Calculated properties

According to SevenNet-l3i5 (machine-learned potential), VMo3Ga2C2 (vanadium molybdenum gallium carbide) (space group P3m1) has a shear modulus (VRH average) of 57.67 GPa, a polycrystalline Young's modulus (Hill) of 156.7 GPa, a c11 of 243.3 GPa, a c12 of 130.4 GPa, a c13 of 165.1 GPa and a c33 of 272.1 GPa.

According to PBEsol, Fr2PdPtH4 (francium palladium platinum hydride) (space group Amm2) has a polycrystalline longitudinal sound velocity of 2.064 km/s, an aggregate shear-wave velocity V_S of 1.000 km/s and a θ_D^el of 119.0 K.

When ZrB2 (P6/mmm) is measured, the volume is 10.18 Å³/atom (diffraction). According to r²SCAN, AlB2-type zirconium diboride has an average volume per atom of 10.3 Å^3/atom.

At the PET-OMat-S (machine-learned potential) level, intermetallic Ti3Mn2Fe (space group P4/mmm) shows an average volume per atom of 13.2 Å^3/atom.

At the BEEF-vdW level, ordered Sn0.5Ge0.5 (space group P-3m1) ((0001) biaxial strain, ε = +0.8%) shows a density of states N(E) averaged over approximately E_F ± 0.2 eV of 0.234 states/eV per atom, an average v_F of 3.701 10⁵ m/s, an energy relative to the unstrained structure of 0.891 meV atom⁻¹ and an average in-plane stress (tensile positive) of 0.639 GPa.

According to PBEsol, intermetallic NbMnPt2 (space group I4/mmm) (remark: not the ground state) has a density of states N(E) averaged over approximately E_F ± 0.2 eV of 0.624 states/eV per atom, an average v_F of 4.475 10⁵ m/s, a spin polarisation of the electronic states near the Fermi level of -21.88 %, a shear modulus (VRH average) of 119.8 GPa, a polycrystalline Young's modulus (Hill) of 307.6 GPa and a c11 of 321.2 GPa.

At the PBEsol level, Cs3RbPd2TeSe3 (space group P1) shows a polycrystalline longitudinal sound velocity of 2.683 km/s, an aggregate shear-wave velocity V_S of 1.317 km/s and a θ_D^el of 138.6 K.

At the MACE-MPA-0 (machine-learned potential) level, K2SrCdCl6 (potassium strontium cadmium chloride) (space group Fm-3m) shows a frequency of the lowest Γ-point optical mode (negative values denote imaginary frequencies) of -61.20 cm^-1.

According to HSE03, In4Ni4BiSb3 (space group P-43m) has a frequency of the lowest Γ-point optical mode (negative values denote imaginary frequencies) of 58.28 cm^-1.

At the rVV10 level, Ba3Bi2Se6 (barium bismuth selenide) (space group R-3m) shows a heat of formation of -1.28 eV/atom.

At the PET-OMAD-S (machine-learned potential) level, Sc2PdCu (space group P4/mmm) shows a heat of formation of -0.59 eV/atom.

At the LDA level, Hf2Pt2GeSn (space group R3m) (remark: doubtful: it includes the strain energy of another functional's geometry) shows a heat of formation of -1.00 eV/atom.

According to PBEsol, intermetallic MgNiSc2 (space group P4/mmm) (remark: doubtful: the cell and its end members may not have kept one structure) has a ΔE_mix vs. Pm-3m MgSc and Pm-3m NiSc of 134.4 meV atom⁻¹.

According to PET-OMAD-S (machine-learned potential), ordered Sc0.875Al0.125N (space group P4/mmm) has a shear modulus (VRH average) of 163.9 GPa, a polycrystalline Young's modulus (Hill) of 383.6 GPa, a c11 of 414.7 GPa, a c12 of 68.36 GPa, a c13 of 93.86 GPa and a c33 of 402.4 GPa.

According to PET-OMAD-S (machine-learned potential), Mo2RhPt (space group Pmmm) has an incompressibility of 274 GPa.

At the r²SCAN level, HfZrB4 (space group Pmmm) shows an EPC constant λ of 0.131 and a mean free path of electrons at room temperature of 45.84 nm.

At the PET-OMat-S+D3(BJ) (machine-learned potential) level, ordered Cs0.75Rb1.25Te (space group Pm) shows a max. Γ phonon freq. (computed cell) of 98.23 cm^-1 and a ΔE_mix vs. Pnma Cs2Te and Pnma Rb2Te of 11.70 meV atom⁻¹.

According to PBEsol, BaSr2In (space group I4/mmm) has an average volume per atom of 44.1 Å^3/atom.

According to GFN1-xTB (tight binding), NiSi2 (space group Fm-3m) has a frequency of the lowest Γ-point optical mode (negative values denote imaginary frequencies) of 175.7 cm^-1.

At the r²SCAN level, intermetallic MgYInCu (space group F-43m) shows a computed VBM–CBM gap of 0.00 eV.

According to PBEsol, FrLuO2 (francium lutetium oxide) (space group P63/mmc) has a low-frequency dielectric constant of 20.9.

At the WC level, HfPdCuSi2 (hafnium palladium copper silicide) (space group I-4m2) shows a computed VBM–CBM gap of 0.00 eV.

According to MACE-MPA-0+D3(BJ) (machine-learned potential), Ca4ZnO5 (space group I4) (remark: without LO-TO splitting) has a highest phonon wavenumber at q = 0 (without LO–TO splitting) of 441 cm^-1.

According to HSE06, Sc3SbTe2 (space group Immm) has a computed VBM–CBM gap of 0.00 eV.

According to r2SCAN+D3(BJ)-ATM, Mg2Pd3Sb (space group P-3m1) has a density of states N(E) averaged over approximately E_F ± 0.2 eV of 0.345 states/eV per atom.

According to HSE06, Mg4SSeTe2 (space group P3m1) has a computed minimum direct energy gap of 2.514 eV.

According to BLYP+SOC, Fr2GeCl4 (space group I4/mmm) has a computed minimum direct energy gap of 2.017 eV.

At the MACE-MPA-0 (machine-learned potential) level, intermetallic PtCuAl2 (space group P-6m2) shows a frequency of the lowest Γ-point optical mode (negative values denote imaginary frequencies) of 82.36 cm^-1.

At the BEEF-vdW level, TiPtSSe3 (space group P3m1) (remark: doubtful: it relaxed to a cell whose proportions differ from the given one's by over 8%) shows a density of states N(E) averaged over approximately E_F ± 0.2 eV of 0.159 states/eV per atom.

At the mBEEF level, HgGa2Se2 (mercury gallium selenide) (space group R-3m) shows an average volume per atom of 30.2 Å^3/atom.

At the r²SCAN level, ScNaTe2 (scandium sodium telluride) (space group P-421m) shows a heat of formation of -1.27 eV/atom.

At the PBEsol level, Hf3VCN3 (space group Pmmm) (remark: doubtful) shows a density of states N(E) averaged over approximately E_F ± 0.2 eV of 0.400 states/eV per atom and a maximum spin magnetic moment on a single atom of 1.402 μ_B.